Simulation summary

HSE06 hybrid DFT predicts that BiSeI (space group Pnma) has a calculated Eg^dir of 2.20 eV. Experimentally, BiSeI (Pnma) has a smallest direct gap of 1.39 eV (film, room-temperature photoluminescence peak).

HSE06 hybrid DFT gives potassium thallium fluoride (KTlF4) (space group P3121) a calculated Eg^dir of 4.61 eV, a calculated band-gap energy (incl. SOC) of 4.56 eV, a ρ_calc of 5.15 g/cm³ and a decomposition energy ΔEd (compound minus competing phases) of 33 meV/atom. As measured, KTlF4 (P31) has a density of 5.65 g/cm³ (measured density).

r2SCAN+U predicts that barium iron tantalum oxide (Ba4FeTaO8) (space group Cmmm) has a calculated Eg^dir of 2.21 eV.

HSE06 hybrid DFT predicts that K2US4 (space group I4/mmm) has a calculated Eg^dir of 1.31 eV.